Simulation summary

At the an optimally tuned hybrid with spin-orbit coupling level, kesterite silver zinc tin sulfide shows a computed energy gap of 1.94 eV.

At the r2SCAN+U level, NiPd3O4 (Cmmm) shows a crystal density of 7.56 g/cm³, a decomposition energy (negative if stable) of 55 meV atom⁻¹ and a density of states at the Fermi level of 0.06 per eV per atom.

At the r2SCAN+rVV10 level, BeSiB2S6 (C2) shows a net spin moment of 0.00 μ_B/atom.

According to r2SCAN+rVV10, Ti6Ru6GeAsP4 (P-62m) has a net spin moment of 0.00 μ_B/atom.

According to r²SCAN, Li4UO5 (I4/m) has a net spin moment of 0.00 μ_B/atom.

At the r2SCAN with the coupling to phonons level, In6Se3S4 (R3) shows a Sommerfeld constant γ from r2SCAN of 17.47 mJ/(mol K²).

According to r²SCAN, the (01-15) Ca2Rh3Sb surface (R-3m) has a surface energy σ of 1.28 J m⁻².

According to r²SCAN, Ti4AlSiN2 (Pmmn) (spin-orbit: if heavy) has a ρph(300 K) along the best-conducting direction (r2SCAN, SOC-corrected where applicable) of 12.95 μΩ-cm, a ρ_max/ρ_min over directions (r2SCAN, SOC-corrected where applicable) of 3.45, an electrical resistivity due to phonon scattering at 77 K in the Ziman approximation, using r2SCAN with any correction for spin-orbit interaction of 1.13 μΩ-cm, a relative increase in electron-phonon resistivity with temperature at 300 K in r²SCAN (spin-orbit correction included, if any) of 0.450 % per K, an electron momentum relaxation time at 300 K (Drude model) of 17.6 fs and an intraband plasma energy at the r2SCAN level of 4.01 eV.

According to r²SCAN, MgHf2N3 (Immm) has a ΔEf of -1.79 eV atom⁻¹.

At the r²SCAN level, the (02-21) potassium hexafluoroplumbate surface (P-3m1) (remark: perhaps lowered by a distortion) shows a surface energy σ of 0.21 J m⁻².

According to HSE06+D3, boron monosulfide (P-3m1) has a computed energy gap of 2.83 eV. When BS (rhombohedral layered r-BS, R-3m) is measured, the band gap is 3.1 eV (powder, 300 K, UV-visible absorption spectroscopy).

According to r2SCAN with the gap of HSE06, with independent particles, rhodium vanadate (P43) (gap: HSE06, wavelength: 365, period: 100, width: 30, height: 150) has a refractive index n of the film at 365 nm of 3.31 and a film extinction coefficient at 365 nm of 1.77.

According to HSEsol, AlAsTe3 (R3m) has a computed energy gap of 0.42 eV.

According to r²SCAN, the (1 2 1) Ag2Au3 surface (P4/m) has a surface energy σ of 0.91 J m⁻².

According to r2SCAN+rVV10, the (0 0 1) RbGaSb4 surface (Pnma) has a surface energy σ of 0.54 J m⁻².

According to r2SCAN+rVV10, Li2CuSb (F-43m) has a crystal density of 5.36 g/cm³, a decomposition energy (negative if stable) of 32 meV atom⁻¹ and a cohesive energy of the solid of 3.01 eV atom⁻¹.

At the GGA-PBEsol level, tungsten aluminum boride MAB phase shows a crystal density of 10.69 g/cm³, a decomposition energy (negative if stable) of -22 meV atom⁻¹ and a density of states at the Fermi level of 0.20 per eV per atom.

According to r²SCAN, KLaW2O8 (I-4) has a bulk elastic modulus of 73 GPa.

According to G0W0 from r2SCAN, TlBaSn2O6 (Fm-3m) has a G0W0/r2SCAN relative band narrowing at EF of -7 %, an occupied bandwidth from G₀W₀ on top of r²SCAN of 9.77 eV and a G_0W_0(r²SCAN) QP spectral weight Z at the Fermi energy of 0.55.

According to HSE06, HfW2N4 (Pmc21) has a computed energy gap of 0.39 eV.

According to r²SCAN, BeSiB2N4 (I-4) (temperature: 300) has a κL along c at 300 K (r2SCAN-BTE) of 241.58 W/(m K).

At the HSE06 level, copper indium telluride (I-42d) shows a ΔEf of -0.43 eV atom⁻¹. Experimentally, it has a formation enthalpy of -107.1 kJ/mol, or -0.2775 eV/atom.

According to r²SCAN, the (1 0 0) ZnSc8Ti9N18 surface (C2/m) has a surface energy σ of 1.35 J m⁻².

At the r²SCAN level, Ti3PdN (Pm-3m) shows a Fermi velocity (RMS average) of 3.83 10⁵ m/s, a Drude plasma frequency for E ∥ a of 3.44 eV, a plasma frequency for light polarized along b of 3.44 eV and a plasma energy along the c direction of 3.44 eV.

At the r2SCAN+rVV10 level, Mg2PbAs2 (Pnma) shows a net spin moment of 0.00 μ_B/atom.

At the r2SCAN+rVV10 level, the (1 0 0) cubic inverse perovskite Sr3SiO surface shows a surface energy σ of 0.96 J m⁻².

At the Boltzmann equation in PET-MAD, on a structure that the potential relaxed and DFT didn't level, KVTeO6 (Cc) (temperature: 300) shows a wave-like tunneling fraction of κL at 300 K from the Boltzmann transport equation with a machine learning potential of 55.28 %, a fraction of the scattering of heat-carrying phonons arising from four-phonon (4ph) processes at 300 K in a Boltzmann transport calculation with a machine learning interatomic potential (MLIP) of 8.6 %, a phonon mean-free-path at a normalised accumulated thermal conductivity of 0.5 at 300 K (Peierls–Boltzmann equation, ML interatomic potential) of 1.4 nm, a lattice thermal conductivity along the a axis at 300 K from the Boltzmann transport equation with a machine learning interatomic potential of 1.25 W/(m K), a κ_lat along the b axis at 300 K from the phonon Boltzmann equation with a machine-learned potential of 1.41 W/(m K) and a lattice thermal conductivity along the c axis at 300 K (BTE, MLIP) of 1.47 W/(m K).

At the r2SCAN+rVV10 level, Cu5AlTe4 (I-42m) shows a crystal density of 6.41 g/cm³, a decomposition energy (negative if stable) of 160 meV atom⁻¹, a cohesive energy of the solid of 3.46 eV atom⁻¹ and a density of states at the Fermi level of 0.03 per eV per atom.

At the r²SCAN level, Fe3Rh (Fm-3m) shows a highest magnetic moment on any atom of 3.12 μB, a saturation magnetization of 2.22 T, a magnitude of the spin polarization at the Fermi level of 36 % and an energy advantage of parallel spin alignment over the best alternative arrangement of 230.2 meV per magnetic atom. Experiment gives Fe0.75Rh0.25 (alloy) a saturation moment per atom of 2.39 μB (0 K).

At the r2SCAN+rVV10 level, BiZn4Sb7O16 (P1) shows a crystal density of 6.15 g/cm³, a decomposition energy (negative if stable) of 61 meV atom⁻¹ and a cohesive energy of the solid of 4.11 eV atom⁻¹.

According to r²SCAN, Cu3Zn2Ga (P2/c) has a current spin polarisation (positive for majority spin) of 0.00 %, a lowest Drude plasma frequency in any crystal direction of 7.99 eV, a largest principal plasma frequency of 8.31 eV, a ρλ product of 8.8 10⁻¹⁶ Ω m², a resistivity times electron mean free path along the axis where the product is smallest of 8.4 10⁻¹⁶ Ω m² and a product of bulk resistivity and mean free path along the least favourable axis of 9.4 10⁻¹⁶ Ω m².

At the r²SCAN level, KNaGa2BiSb7 (Pmn21) shows a modulus of elasticity in shear of 15 GPa and an E of 38 GPa.